- Fe<sub>4</sub>MnNi<sub>2</sub> (R-3m, rhombohedral): WC (remark: doubtful: it includes the strain energy of another functional's geometry) ΔE<sub>f</sub> 0.1 eV per atom
- CdZn3Cr4O12 (Im-3): PBE+U ΔE<sub>f</sub> -1.8 eV per atom
- GeHfO<sub>7</sub>Y<sub>2</sub> (Cm, monoclinic): GGA-PBE ΔE<sub>f</sub> -3.0 eV per atom
- CoNiSi<sub>8</sub>V<sub>2</sub> (R3m, rhombohedral): SevenNet-l3i5 (machine-learned potential) ΔE<sub>f</sub> -0.4 eV per atom
- Co<sub>2</sub>PtRh (Cmmm, orthorhombic): GGA-PBEsol (remark: doubtful: it includes the strain energy of another functional's geometry) ΔE<sub>f</sub> 0.0 eV per atom
- CaGe2 (I4/mmm): r²SCAN (remark: doubtful: it includes the strain energy of another functional's geometry) ΔE<sub>f</sub> -0.3 eV per atom
- AsLaSnZn<sub>2</sub> (P4/nmm, tetragonal): GGA-PBEsol ΔE<sub>f</sub> -0.5 eV per atom
- CoPb3S4 (Cmmm): r²SCAN (remark: not the ground state; doubtful: it includes the strain energy of another functional's geometry) ΔE<sub>f</sub> -0.5 eV per atom
- Ba<sub>2</sub>La<sub>2</sub>O<sub>11</sub>V<sub>4</sub> (Cmmm, orthorhombic): PBE+U ΔE<sub>f</sub> -3.0 eV per atom
- mercurous tellurite (Pma2, orthorhombic): MACE-MPA-0+D3(BJ) (machine-learned potential) ΔE<sub>f</sub> -0.8 eV per atom
- Ag<sub>6</sub>IrRh (P-6m2, hexagonal): GGA-PBEsol ΔE<sub>f</sub> 0.3 eV per atom
- nickel(IV) oxide (I4/m, tetragonal): vdW-DF2 ΔE<sub>f</sub> -0.9 eV per atom
- B<sub>7</sub>P<sub>8</sub>Sb (Imm2, orthorhombic): PBE+D3(BJ) ΔE<sub>f</sub> 0.5 eV per atom
- L21 CuNi<sub>2</sub>Sn: GGA-PBEsol ΔE<sub>f</sub> -0.2 eV per atom
- ordered Hf<sub>0.5</sub>Zr<sub>0.5</sub>O<sub>2</sub> (I4<sub>1</sub>/a, tetragonal): optB88-vdW (remark: doubtful: it includes the strain energy of another functional's geometry) ΔE<sub>f</sub> -3.8 eV per atom
- NiPt (R-3m, rhombohedral): PET-OMat-S (machine-learned potential) ΔE<sub>f</sub> -0.1 eV per atom; vs measured: NiPt (P4/mmm): formation enthalpy = -19 kJ/mol (298 K, calorimetry)